DFT results

At the DFT-PBEsol level, KNbO3 (potassium metaniobate) (C2/m, No. 12) shows an energy of formation of -2.5 eV/atom. Experiment gives KNbO3 (orthorhombic perovskite, Amm2) a formation enthalpy of -1336 kJ/mol, or -2.769 eV/atom (powder, 298 K, oxide melt solution calorimetry with thermochemical cycle).
According to DFT-r2SCAN, KLaHfTiO6 (F-43m, No. 216) (at a pressure of 12 GPa) has a volume of 12 Å³/atom.
At the r²SCAN+rVV10 level, AlGaAsP (Pmm2, No. 25) shows a hole mass (harmonic mean over directions) of 0.246 m_e.
At the DFT-PBEsol level, MnFeCo6 (P4/mmm) (+2.4% biaxial strain in the (100) plane) (remark: doubtful) shows a spin polarisation near the Fermi level of -11.35 %.
At the DFT-r2SCAN level, magnesium zinc selenide (MgZnSe2) (P6_3mc, No. 186) (+3.6% biaxial strain parallel to (0001)) shows a volume of 26 Å³/atom.
At the DFT-PBE level, gallium aluminum nitride (Ga5AlN6) (Cm, No. 8) (+1.2% biaxial strain parallel to (001)) shows a hole mass (harmonic mean over directions) of 0.439 m_e, an energy relative to the unstrained cell of 4.146 meV/atom and a mean in-plane stress, positive in tension of 4.683 GPa.
At the DFT-PBEsol level, RuNi2Cu2 (I4/mmm) shows a density of states within about 0.2 eV of the Fermi level of 1.311 states/eV per atom, a spin polarisation near the Fermi level of -47.35 % and a largest spin moment on one atom of 0.564 μB.
At the LAK level, ScAu2 (I4/mmm) shows a density of states within about 0.2 eV of the Fermi level of 0.351 states/eV per atom and a mean Fermi velocity of 6.105 10⁵ m/s.
According to PET-MAD-S 1.6 (machine-learned potential), AgInPBr (I2_12_12_1, No. 24) (at a pressure of 2 GPa) has a volume of 27 Å³/atom.
At the DFT (LDA) level, wurtzite gallium monophosphide (P6_3mc, No. 186) (at a pressure of 1.5 GPa) shows a volume of 20 Å³/atom. In the lab, GaP (F-43m) at ambient pressure shows a volume of 20.24 Å³/atom (diffraction).
At the DFT-PBE level, barium lead hafnium oxide (BaPbHf2O6) (Pmm2, No. 25) (remark: doubtful: it includes the strain energy of another functional's geometry) shows an energy of formation of -2.9 eV/atom.
According to DFT-PBEsol, orthorhombic zinc silicon nitride (Pna2_1, No. 33) has a hole mass (harmonic mean over directions) of 1.185 m_e.